DFT results

compound & space group & case & theory & remark & result & measured \\
\hline
cubic Mn$_{3}$Pt intermetallic & Pm$\bar{3}$m & point defect Ru$_{\mathrm{Mn}}$, 8.33% Ru & DFT (r2SCAN) & doubtful: the cells may be in different spin or electronic states, so their differences needn't come from the stated change & net spin magnetic moment per cell 36.04 μB & - \\
trigonal Co$_{6}$PdNi intermetallic & P3m1 & - & r2SCAN+rVV10 & - & theoretical electronic band gap 0.0 eV & - \\
monoclinic barium gold bismuth selenide BaAuBiSe$_{3}$ & P2$_{1}$/m & (1 0 0) surface, 8.4 Å film & WC & doubtful: it includes the strain energy of another functional's geometry & surface energy per unit area 0.4 J/m² & - \\
CoNiV4Se8 & P-1 & - & DFT (r2SCAN) & - & volume per atom 17 A^3/atom & - \\
rhombohedral tantalum tungsten boride TaW$_{2}$B$_{6}$ & R$\bar{3}$m & - & MACE-MPA-0 (machine-learned potential) & - & volume per atom 9 A^3/atom & - \\
Sr3Bi2 & R-3c & neutral H interstitial, 30-atom cell, Bi-rich & DFT (r2SCAN) & - & formation energy 0.8 eV & - \\
orthorhombic copper zinc tin sulfide Cu$_{2}$ZnSnS$_{4}$ & Pmn2$_{1}$ & point defect Ag$_{\mathrm{Zn}}$, 1 in 4 & hybrid DFT (HSE06) & - & theoretical largest eigenvalue gap in the neighborhood of the Fermi level 1.198 eV; theoretical HOMO-LUMO gap 0.000 eV & - \\
monoclinic ScAg$_{3}$AsPO$_{8}$ & Cm & - & HSE12s & doubtful: it includes the strain energy of another functional's geometry & energy relative to the composition-weighted average of ScAg$_{3}$As$_{2}$O$_{8}$ and ScAg$_{3}$P$_{2}$O$_{8}$ in their C2/m forms 3.763 meV per atom & - \\
hexagonal hafnium silicide Hf$_{5}$Si$_{3}$ & P6$_{3}$/mcm & point defect Zn$_{\mathrm{Si}}$, 1 in 12 & DFT (PBEsol) & - & electronic DOS in a window of about ±0.4 eV centered on the Fermi energy 0.488 states/eV per atom & - \\
CaCuBi intermetallic & - & (110)-oriented slab, about 9 Å thick & PBEsol+D3(BJ) & - & electronic DOS in a window of about ±0.2 eV centered on the Fermi energy 0.142 states/eV per atom & - \\
tetragonal TiMoCu intermetallic & P4/nmm & - & DFT (r2SCAN) & - & electronic DOS in a window of about ±0.2 eV centered on the Fermi energy 0.484 states/eV per atom & - \\
orthorhombic strontium bismuth oxide Sr$_{3}$Bi$_{2}$O & Cmcm & (1 1 0) surface, 7.5 Å film & DFT (r2SCAN) & doubtful: the k-mesh, or the interpolation on it, may be too coarse & electronic DOS in a window of about ±0.2 eV centered on the Fermi energy 0.257 states/eV per atom & - \\
trigonal Mg$_{3}$Pd$_{4}$Al$_{2}$ intermetallic & P$\bar{3}$m1 & point defect Al$_{\mathrm{Pd}}^{0}$ (8-fold site), 36-atom cell & DFT (PBEsol) & - & electronic DOS in a window of about ±0.4 eV centered on the Fermi energy 0.323 states/eV per atom & - \\
tetragonal palladium mercury selenide Pd$_{5}$HgSe & P4/mmm & - & DFT (r2SCAN) & - & a 4.047 Å; c lattice constant 7.124 Å; mass density 11.55 g/cm³; average nearest-neighbour interatomic distance 2.625 Å; average distance from Hg to its 12 nearest neighbors 2.870 Å & a = 4.013, c = 7.039 Å (powder XRD) \\
orthorhombic Y$_{8}$ON$_{3}$ & C222 & - & SevenNet-0 (machine-learned potential) & - & ω$_{max}$(Γ) of the simulation cell 406.4 1/cm; energy relative to the composition-weighted average of Y$_{2}$O and Y$_{2}$N in their I41/amd forms 5.298 meV per atom & - \\
tetragonal La$_{8}$As$_{4}$Sb$_{3}$P & I4/mmm & - & hybrid DFT (HSE06) & - & theoretical electronic band gap 0.0 eV & - \\
hexagonal HoCuPb intermetallic & P6$_{3}$mc & - & hybrid DFT (HSE06) & - & theoretical electronic band gap 0.0 eV & - \\
Sc3NiC4 & Immm & - & hybrid DFT (HSE06) & doubtful: it includes the strain energy of another functional's geometry & formation energy from the elements -0.5 eV/atom & - \\
rhombohedral Pt$_{2}$NiAl$_{3}$ intermetallic & R3m & point defect V$_{\mathrm{Pt}}^{0}$ (next to 5 Al and 3 Ni), 24-atom cell & DFT (r2SCAN) & - & average outward relaxation of the first-neighbor shell around the defect -0.216 Å; greatest distance moved by any host atom 0.340 Å & - \\
monoclinic In$_{2}$Ga$_{5}$P$_{4}$As$_{3}$ & Cm & point defect V$_{\mathrm{In}}^{0}$ (site 1 of 2), 28-atom cell & DFT (PBEsol) & - & theoretical largest eigenvalue gap in the neighborhood of the Fermi level 0.609 eV; theoretical HOMO-LUMO gap 0.000 eV & - \\
rhombohedral palladium selenide Pd$_{3}$Se$_{4}$ & R$\bar{3}$m & point defect S$_{\mathrm{Se}}$ (site 1 of 2), 1 in 16 & rVV10 & - & electronic DOS in a window of about ±0.4 eV centered on the Fermi energy 0.449 states/eV per atom & - \\
orthorhombic Co$_{4}$AsSb$_{3}$ & Pmm2 & point defect As$_{\mathrm{i}}^{0}$, 32-atom cell & DFT (PBEsol) & - & greatest distance moved by any host atom 2.071 Å & - \\
K2InBiBr6 & R3 & As substituting for Bi, 1 in 4 & evGW0@PBEsol & - & theoretical largest eigenvalue gap in the neighborhood of the Fermi level 2.635 eV; theoretical HOMO-LUMO gap 2.635 eV & - \\
triclinic Ca$_{3}$Mg$_{7}$In$_{4}$ intermetallic & P$\bar{1}$ & point defect Ba$_{\mathrm{Ca}}$ (18-fold site), 1 in 6 & hybrid DFT (HSE06) & - & substitutional energy -0.2 eV & - \\